First-principles data

compound	space group	system	method	remark	result	lab value
antifluorite lithium selenide	-	-	optB86b-vdW	-	theoretical electronic band gap 2.97 eV	-
Cr3Ir	Pm-3n	-	optB88-vdW	-	formation energy from the elements -0.08 eV atom⁻¹	-
chromium(II) orthosilicate	Fddd	-	DFT (LDA)	it relaxed far from the starting structure	formation energy from the elements -2.20 eV atom⁻¹	-
Ba2B6O9(OH)4	P21	-	DFT-HSE06	-	theoretical Eg (direct) 7.14 eV	-
CsYZnSe3	Cmcm	-	DFT-HSE06	-	formation energy from the elements -1.62 eV atom⁻¹	-
YNiAl2	Cmcm	-	r2SCANh	-	lattice parameter a 4.017 Å; lattice parameter b 10.317 Å; unit-cell parameter c 6.817 Å	-
ZrSnS3	Pnma	-	r2SCAN+D3	without LO-TO splitting	top zone-centre optical mode 338 cm-1	highest zone-centre phonon 331.5 cm⁻¹ (single crystal, 5 K, Raman)
Ba2YInTe5	Cmc21	structure relaxed with r2SCAN+rVV10	G₀W₀@r2SCAN, plus r2SCAN's shift by spin-orbit coupling	-	theoretical electronic band gap 1.57 eV	band gap 1.36 eV (powder, diffuse reflectance)
hexavanadium tridecaoxide	C2/m	-	r2SCAN+rVV10	-	cohesive energy per atom 6.14 eV atom⁻¹	-
rock-salt TaC	Fm-3m	-	RPBE	-	bulk modulus B0 314 GPa	bulk modulus 283 GPa (rock salt, single crystal, from measured single-crystal elastic constants)
rock-salt PbTe	Fm-3m	-	OFR2	-	bulk modulus B0 45 GPa	bulk modulus 40.1 GPa
monoclinic double perovskite strontium yttrium niobate	-	-	DFT-PBE	-	formation energy from the elements -3.10 eV atom⁻¹	-
rock-salt CsH	Fm-3m	-	DFT-PBEsol	-	G_iso 7.52 GPa; aggregate Young's modulus 18.1 GPa; Poisson's ratio of a randomly oriented polycrystal 0.204; c11 26.5 GPa; c12 2.0 GPa; c13 2.0 GPa	-
rhenium(III) chloride	R-3m	-	PBE0	it relaxed far from the starting structure	lattice parameter a 10.245 Å; unit-cell parameter c 24.996 Å	a = 10.33, c = 20.36 Å (single crystal, high-temperature form, hexagonal axes, X-ray diffraction)
FeV2O4	Fd-3m	-	revTPSS	-	lattice parameter a 8.411 Å	a = 8.454 Å (cubic spinel, 298 K)
hexagonal Laves phase NbFe2	-	-	r2SCANh	-	magnetization M 1.58 Bohr magnetons per atom	-
nickel orthoborate kotoite	-	at the r2SCAN+U geometry	r2SCAN+U with independent particles and G0W0's gap, where absorption reaches 1 per μm	by direct transitions alone, 0.13 eV above the indirect gap	theoretical optical gap 4.91 eV	-
silver orthophosphate	P-43n	single point on the r2SCAN geometry	an optimally tuned hybrid with spin-orbit coupling	-	theoretical Eg (direct) 3.36 eV	-
orthorhombic beryllium silicon nitride	-	-	r2SCAN0	-	bulk modulus B0 248 GPa	-
MnPS3	C2/m	-	DFT-PBEsol	-	site-resolved spin magnetic moment of Mn 4.05 Bohr magnetons	ordered moment 4.43 μB (monoclinic layered, antiferromagnetic, for Mn, neutron powder diffraction)
BaHgSe2	Pmc21	-	SCAN	-	volume 31.6 Å³/atom	volume 30.76 Å³/atom (153 K, diffraction)
ZrIrSn	P-62c	-	r2SCAN+rVV10	-	volume 19.0 Å³/atom	ZrIrSn (P-62m): volume 18.88 Å³/atom (diffraction)
half-Heusler MnNiSb	F-43m	-	BLYP	-	formation energy from the elements -0.13 eV atom⁻¹	-
C14 Laves phase TaFe2	-	-	BEEF-vdW	-	volume 13.2 Å³/atom	-
gadolinium aluminate perovskite	Pnma	-	BEEF-vdW	-	lattice parameter a 5.382 Å; lattice parameter b 7.530 Å; unit-cell parameter c 5.302 Å	a = 5.305, b = 7.449, c = 5.254 Å (295 K, diffraction, on the paper's own axes)
hemimorphite (Zn4Si2O7(OH)2·H2O)	-	-	HSE06+D3	-	formation energy from the elements -1.83 eV atom⁻¹	formation enthalpy -3865 kJ/mol for Zn4Si2H4O10 (298.15 K, melt solution calorimetry)
AlB2-type MnB2	P6/mmm	-	DFT-PBEsol	-	unit-cell parameter c 2.883 Å	a = 3.005, c = 3.038 Å (diffraction)
cubic cesium silver indium chloride	-	-	r2SCAN+D4	-	formation energy from the elements -1.72 eV atom⁻¹	-
zirconium triiodide	Pmmn	-	PBE0	-	theoretical electronic band gap 1.87 eV	-
LuCoC2	Amm2	-	DFT-HSE06	-	site-resolved spin magnetic moment of Co 0.00 Bohr magnetons	-
zircon-type terbium orthophosphate	-	-	r2SCAN, at 300 K with vibrations	-	volume 12.2 Å³/atom	volume 12.18 Å³/atom (diffraction)
Ru2TiGe	Fm-3m	-	DFT-HSE06	-	lattice parameter a 6.013 Å	a = 6.034 Å (polycrystal, 300 K, powder X-ray diffraction)